Task: estimate the PBEsol result for tin on the niobium site (Sn_Nb) (site 1 of 2) in rhombohedral Nb₂WMo₄ in R3m, rhombohedral (1 out of 8).
Answer: energy of substitution 0.9 eV

Q: What does r²SCAN give for Au substituting for Al in monoclinic AlNbO4 in C2/m (1 in 6)?
A: The calculated width of the largest electronic gap close to E_F is 2.015 eV and the calculated E_gap (HOMO-LUMO) is 2.015 eV.

Q: What does LDA give for orthorhombic Ge₈SiC in Imm2, orthorhombic?
A: The near-Fermi-level density of states (DOS, window half-width ≈ 0.4 eV) is 0.080 states/eV per atom.

Q: What does HSE06 give for hexagonal La₃MnGa₃Ge₂ (101̄0) in P6̄2m, hexagonal (6.2 Å thin film) (remark: not the ground state)?
A: The magnetization M is 0.4 Bohr magnetons per atom.

Q: What does PBEsol give for L21 VCo₂Ga (110) (6.0 Å thin film) (remark: doubtful: the k-mesh, or the interpolation on it, may be too coarse)?
A: The max. atomic spin moment m_s is 0.166 Bohr magnetons.

Q: What does HSE06 give for Sc3AlO in Pmmm?
A: The mean atomic volume is 17 Å³ per atom.

Task: estimate the r²SCAN result for the (100) surface of LaRuPdSi2 in I-4m2 (12.3 Å film).
Answer: near-Fermi-level density of states (DOS, window half-width ≈ 0.2 eV) 0.437 states/eV per atom

Q: What does HSE06 give for tetragonal silver tetraiodocadmate (101) in I4̄2m, tetragonal (22.7 Å thin film)?
A: The IP is 6.8 eV.

Task: estimate the HSE06 result for the (100) surface of CsAgCl2 in P4/nmm (12.4 Å film).
Answer: E_surf 0.2 J/m²

Q: What does PBEsol give for Ba2SeTe in Pmmn?
A: The mean atomic volume is 38 Å³ per atom.

Q: What does PET-MAD-S 1.6 (machine-learned potential) give for orthorhombic CaAuAl₂ in Cmcm, orthorhombic (remark: without LO-TO splitting)?
A: The top zone-centre optical mode is 319 cm-1.

Task: estimate the DD-r2SCANH result for monoclinic NiBiF₅ in C2/c, monoclinic (remark: not the ground state).
Answer: calculated width of the largest electronic gap close to E_F 7.001 eV, calculated E_gap (HOMO-LUMO) 7.001 eV and max. atomic spin moment m_s 1.834 Bohr magnetons

Experimentally, LaFeO3 (orthorhombic perovskite, Pnma) has an ordered moment of 4.6 μB (for Fe).
Task: estimate the SCAN result for rhombohedral LaFeO3 in R-3c.
Answer: near-Fermi-level density of states (DOS, window half-width ≈ 0.4 eV) 0.220 states/eV per atom, electron spin polarization in an energy window around E_F -30.43 % and max. atomic spin moment m_s 4.109 Bohr magnetons

Task: estimate the HISS+SOC result for scheelite-type lanthanum orthoarsenate.
Answer: calculated width of the largest electronic gap close to E_F 7.560 eV and calculated E_gap (HOMO-LUMO) 7.560 eV

Q: What does optB88-vdW give for a thin (112̄0)-oriented layer of Y₂CF₂ (slab thickness of about 7 Å, surface indexed in the ordered cell)?
A: The conduction band minimum below the vacuum level is 2.2 eV.

Q: What does MVS give for polonium on the sulfur site (Po_S) in a sheet of Re₂SSeTe₂ (1 out of 6) (remark: doubtful)?
A: The conduction band minimum below the vacuum level is 4.3 eV.

Task: estimate the r2SCAN+rVV10 result for vanadium on the tin site in berndtite (stannic sulfide) in P3̄m1, trigonal (1 out of 9) (remark: doubtful).
Answer: total spin moment m_s of the cell 1 Bohr magnetons

Task: estimate the PBEsol result for a thin (101̄1)-oriented layer of AlP₃ (approximately 10 Å thick, with Ge on the outermost Al sites).
Answer: nearest-neighbor distance averaged over all atoms 2.286 Å, geometric thickness (center to center of the outermost atoms) 7.644 Å and substituent–host NN distance in the slab 2.438 Å

Task: estimate the r2SCAN+SOC result for a neutral Mg-on-Ca antisite (4-fold site) in Ca4MgAg in P4/mmm (24-atom cell).
Answer: near-Fermi-level density of states (DOS, window half-width ≈ 0.4 eV) 0.821 states/eV per atom

Q: What does rev-vdW-DF2 give for a 2D slab of rhombohedral BiSbSeTe₂ in R3m, rhombohedral (number of layers: 1)?
A: The conduction-band effective mass is 0.10 mₑ.

Q: What does r2SCAN+D3(BJ)-ATM give for a neutral Sc-on-Cu antisite in ScCu4P2 in P42/mnm (28-atom cell)?
A: The near-Fermi-level density of states (DOS, window half-width ≈ 0.4 eV) is 0.263 states/eV per atom.

Q: What does PET-OMat-S (machine-learned potential) give for tetragonal Cd₄HgSe₅ (100) in I4̄m2, tetragonal (8.6 Å thin film)?
A: The E_surf is 0.2 J/m².

Q: What does PBEsol give for lead on the gallium site (Pb_Ga) in tetragonal In₂Ga₂PAs₃ in P4̄m2, tetragonal (1 out of 8) (remark: doubtful)?
A: The energy of substitution is 1.4 eV.

Task: estimate the optB86b-vdW result for phosphorus on the carbon site (P_C) (site 4 of 4) in rhombohedral Ta₄V₃C₇ in R3̄m, rhombohedral (4.76% P-doped).
Answer: near-Fermi-level density of states (DOS, window half-width ≈ 0.4 eV) 0.475 states/eV per atom